Calculated properties

formula, symmetry, system, functional, remark, result, measured
monoclinic ordered Ta₀.₄Nb₀.₆C, "C2/m, monoclinic", -, PBEsol, -, formation enthalpy -0.7 eV/atom, -
Be5Au, F-43m, -, PBEsol, -, "isotropic Poisson ratio (VRH) 0.167; speed of sound (longitudinal, polycrystalline) 6.608 km/s; transverse acoustic velocity v_T in polycrystalline form 4.180 km/s; Debye temperature from elastic wave velocities 650.2 K", -
monoclinic Mn₃WP₂As₂, "Pm, monoclinic", "biaxial ε_∥ = +2.4%, (001) plane", LDA, -, N(E) within ~0.2 eV of E_F 0.630 states/eV per atom; degree of spin polarisation around E_F -14.18 %; highest spin magnetic moment among all atomic sites 1.928 Bohr magnetons, -
bct Sn, "I4/mmm, tetragonal", -, PBEsol, -, "C13 52.53 GPa; C33 76.81 GPa; C44 14.16 GPa; isotropic Poisson ratio (VRH) 0.391; speed of sound (longitudinal, polycrystalline) 3.127 km/s; transverse acoustic velocity v_T in polycrystalline form 1.321 km/s", "Sn (I41/amd): Poisson's ratio = 0.36, longitudinal speed of sound = 3.43 km/s, transverse speed of sound = 1.67 km/s (polycrystal, 295 K)"
cubic Cu₂AgSn, "Fm-3m, cubic", -, WC, -, cell volume per atom 15 Å^3/atom, -
cubic HfMoSi, "F-43m, cubic", using the HfCoSi cell parameters, PBEsol, -, average Fermi velocity 2.738 10⁵ m/s, -
C15 CaPd₂, "Fd-3m, cubic", -, revTPSS, -, cell volume per atom 19 Å^3/atom, -
MnGa₂S₄, -, "two-dimensional structure, biaxial strain ε_∥ = +2.25%", PBE+rVV10L, doubtful, WF 5.7 eV, -
rhombohedral Ga₄Al₃P₇, "R3m, rhombohedral", "ordering with R3m symmetry, 29% of pairs unlike", PET-OMAD-S (machine-learned potential), -, formation enthalpy -0.5 eV/atom, -
CaZrC4, P2/m, P-1 order with 67% unlike pairs, PET-OMat-S (machine-learned potential), doubtful, formation enthalpy 0.0 eV/atom, -
Mn6InSb, P-6m2, spins ferromagnetic, MS2, doubtful: it includes the strain energy of another functional's geometry, formation enthalpy 0.1 eV/atom, -
MoTe₂, -, two-dimensional structure, PBE+SOC, -, harmonic average of the effective mass of holes over crystal directions 0.637 m₀, -
hexagonal ordered W₀.₂₅Mo₀.₇₅N, "P-6m2, hexagonal", -, MACE-MPA-0 (machine-learned potential), -, formation enthalpy -0.4 eV/atom, -
orthorhombic MoGe₂, -, "biaxial ε_∥ = -1.5%, (001) plane", PBEsol, -, distance from Mo to its farthest first-shell neighbor 2.882 Å; out-of-plane strain ε_⊥ for the (001) orientation 0.846 %, -
HfCo6Ge4Si2, P-6m2, -1% biaxial strain in the (11-20) plane, r2SCAN, -, cell volume per atom 12 Å^3/atom, -
tetragonal ordered CsBr₀.₅I₀.₅, "P4/mmm, tetragonal", -, PET-OMAD-S (machine-learned potential), -, cell volume per atom 51 Å^3/atom, -
orthorhombic ordered Ge₀.₅Si₀.₅O₂, "Pmn2₁, orthorhombic", -, GW (G0W0@PBE), -, computed minimum direct band gap 5.766 eV, -
Si4C3Ge, Amm2, -, r2SCAN+rVV10, -, N(E) within ~0.2 eV of E_F 0.092 states/eV per atom, -
Sb4S3Te3, C2/m, -0.75% biaxial strain in the (100) plane, PBE+D3(BJ), -, cell volume per atom 28 Å^3/atom, -
cubic RbSnBr₃, "Pm-3m, cubic", "biaxial ε_∥ = -0.5%, (111) plane", PET-MAD-S 1.6+D3(BJ) (machine-learned potential), -, cell volume per atom 38 Å^3/atom, -
AlZr2NbO8, I-4, -3% uniaxial strain along [001], PBEsol, -, m_e* 1.29 m₀, -
NaCl-type YSe, -, -, SCAN, -, cell volume per atom 24 Å^3/atom, volume = 23.19 Å³/atom (diffraction)
tetragonal BaSrNb₂O₆, "P4/mmm, tetragonal", -, PBE+rVV10L, doubtful, N(E) within ~0.2 eV of E_F 0.256 states/eV per atom, -
rhombohedral HfSi₆C₄Ge₃, "R3m, rhombohedral", -, PBE, -, cell volume per atom 15 Å^3/atom, -
trigonal Mg₂AsI, "P3m1, trigonal", -, LDA, -, harmonic average of the effective mass of holes over crystal directions 0.285 m₀, -
beta-Si₃N₄, "P6₃/m, hexagonal", initial structure: P63/m, HSE06, -, computed minimum direct band gap 5.935 eV, "Si3N4 (c (cubic), Fd-3m): band gap = 4.8 eV"
orthorhombic Ga₃NPAs, "Imm2, orthorhombic", -, PBEsol+D3(BJ), without LO-TO splitting, ω_max(Γ) 465 cm⁻¹, -
SnSi3Ge4, Pmm2, -, PBE, -, computed E_g 0.2 eV, -
TlYTe2, I4/mcm, -, HSE06@PBE, -, computed E_g 1.7 eV, -
Ni, -, at 6 GPa, r2SCAN, -, N(E) within ~0.2 eV of E_F 1.247 states/eV per atom; average Fermi velocity 3.511 10⁵ m/s; degree of spin polarisation around E_F -77.28 %; highest spin magnetic moment among all atomic sites 0.729 Bohr magnetons, "Ni (Fm-3m) at ambient pressure: ordered moment = 0.62 μB (for Ni, neutron scattering)"
Rb4Sb3Br3, Cm, -, SCAN, doubtful, N(E) within ~0.2 eV of E_F 0.252 states/eV per atom, -
rock-salt RbCl, "Fm-3m, cubic", -, GW (G0W0@LDA), -, computed E_g 7.7 eV, band gap = 8.5 eV (NaCl structure)